Computed values

Compound	Symmetry	Case	Theory	Remark	Result	expt.
KSr2AsBr2	P-6m2, No. 187	with the lattice vectors of KSr2AsI2	PBE+D3(BJ)	-	calculated band gap E_g 0.62 eV	-
Ta2Cu	P4/mmm, No. 123	-	GGA-PBE	-	lowest optical phonon frequency at Γ (imaginary shown as negative) 51.31 cm^-1	-
ordered Ge0.625Si0.375	R3m, No. 160	under uniaxial strain of +2.25% in the [0001] direction	B3PW91	-	calculated band gap E_g 1.38 eV	-
MgHg2ZnS4	P3m1	-	HSE06@PBE	-	calculated minimum direct band gap 1.200 eV	-
BiSb3Se4Te2	Pm, No. 6	biaxially strained by +1.5% in the (001) plane	PBE+D3(BJ)	-	longest Se bond length in the first coordination shell 2.948 Å; out-of-plane strain normal to (001) -1.683 %	-
Na2O	Pn-3m, No. 224	with the lattice vectors of Ag2O	WC	-	conduction-band effective mass 0.25 mₑ	-
pyrochlore Cd2Re2O7	-	-	GGA-PBE	-	density of states within about 0.4 eV of the Fermi energy 0.568 states/eV per atom; spin polarisation of the electronic states near the Fermi level -5.92 %; highest spin moment of any atom 0.301 μB	-
Fe3Pt3PdNi5	Pm, No. 6	under uniaxial strain of +1.5% in the [100] direction	GGA-PBE	-	density of states within about 0.4 eV of the Fermi energy 0.941 states/eV per atom; spin polarisation of the electronic states near the Fermi level -54.32 %; highest spin moment of any atom 3.088 μB; E_strained − E_unstrained 1.819 meV per atom; uniaxial stress σ (positive in tension) 3.058 GPa	-
GeS	-	isolated sheet, uniaxial strain ε_xx = +0.75%, x ∥ shortest lattice vector	GGA-PBE	-	lowest optical phonon frequency at Γ (imaginary shown as negative) 86.00 cm^-1	-
ordered CdSe0.5Te0.5	P3m1, No. 156	biaxially strained by +3% in the (0001) plane	PBE0@PBE	-	calculated band gap E_g 1.51 eV	-
TaNbS5	I4mm, No. 107	-	GGA-PBE	-	cell volume per atom 34.4 A^3/atom	-
Be2YNbSi2	P-3m1	-	MACE-MPA-0 (machine-learned potential)	-	isotropic shear modulus μ (Hill approximation) 110.3 GPa; modulus of elasticity (Hill average) 255.9 GPa; C11 271.1 GPa; C12 55.03 GPa; C13 68.89 GPa; C33 206.7 GPa	-
rock-salt ZrN	Fm-3m	-	GGA-PBEsol	-	bulk elastic modulus 271 GPa	bulk modulus 216 GPa (single crystal, from measured single-crystal elastic constants)
Cd3Mg3S5Te	P3m1	-	PET-OMat-S (machine-learned potential)	-	C44 14.97 GPa; Poisson's ratio (Voigt–Reuss–Hill average) 0.347; isotropic aggregate V_P 4.375 km s⁻¹; speed of sound (shear waves, polycrystal) 2.115 km s⁻¹; θ_D from the mean sound velocity 238.7 K	-
ilmenite-type LiNbO3	-	-	GGA-PBE	-	mass per unit volume 4.278 g/cm3; average nearest-neighbour interatomic distance 1.948 Å; lattice parameter a 5.245 Å; lattice constant c 14.45 Å; shortest distance between niobium and a neighbouring atom 1.893 Å	a = 5.212, c = 14.356 Å (powder, Powder X-ray Rietveld refinement); LiNbO3 (R3c): density 4.63 g/cm³ (single crystal)
HfSnO4	Cmmm, No. 65	+2.4% biaxial strain parallel to (001), zero out-of-plane strain	CHGNet 0.3.0+D3(BJ) (machine-learned potential)	-	E_strained − E_unstrained 15.66 meV per atom; mean in-plane stress (negative in compression) 7.947 GPa	-
Ba2GaTaO6	P4/mmm	-	GGA-PBEsol	-	calculated minimum direct band gap 1.696 eV	-
Ba	Im-3m, No. 229	-	PW91+SOC	-	density of states within about 0.2 eV of the Fermi energy 1.239 states/eV per atom; ⟨v_F⟩ 3.890 10⁵ m/s	-
Fe4STe3	I4mm	-	r2SCAN+rVV10	doubtful: it includes the strain energy of another functional's geometry	enthalpy of formation -0.10 eV/atom	-
TlBiGe2N4	I-4, No. 82	-	MACE-MPA-0 (machine-learned potential)	doubtful: it relaxed to a cell whose proportions differ from the given one's by over 8%; without LO-TO splitting	top zone-centre optical mode 663 cm^-1	-
VSiC2	Pm, No. 6	-	GGA-PBE	-	density of states within about 0.4 eV of the Fermi energy 0.299 states/eV per atom	-
Ge2In2O5	P-3m1, No. 164	-	SevenNet-0 (machine-learned potential)	doubtful: it includes the strain energy of another functional's geometry	enthalpy of formation -1.05 eV/atom	-
ordered Ga0.5Al0.5P0.75As0.25	Pm, No. 6	+3.6% biaxial strain parallel to (100), zero out-of-plane strain	PBE+D3(BJ)	-	calculated minimum direct band gap 0.978 eV	-
TiNbO4	P-4m2, No. 115	-	SevenNet-0 (machine-learned potential)	-	cell volume per atom 10.4 A^3/atom	-
KScCuO3	Imm2, No. 44	-	GGA-PBE	-	cell volume per atom 12.9 A^3/atom	-
AuNiF3	R-3, No. 148	-	PBE+U	-	cell volume per atom 14.1 A^3/atom	-
SrFeCO2	P4/mmm, No. 123	-	SevenNet-l3i5 (machine-learned potential)	-	C44 57.78 GPa	-
ZnZrO3	R3c, No. 161	-	PW91	doubtful: it includes the strain energy of another functional's geometry	enthalpy of formation -2.61 eV/atom	-
Fe2NiPtB4	Pm, No. 6	-	GGA-PBEsol	-	net magnetization 0.04 μ_B/atom	-
Eu2GeP2	Ibam, No. 72	-	PBE+U	-	lattice parameter a 6.422 Å; b 12.57 Å; lattice constant c 6.374 Å	-
ordered Mg0.2Zn0.8S	R3m, No. 160	-	SevenNet-0 (machine-learned potential)	-	C44 24.29 GPa	-
ordered In0.5Ga0.5Se	P6_3mc, No. 186	-	PET-OMAD-S+D3(BJ) (machine-learned potential)	-	bulk elastic modulus 35 GPa	-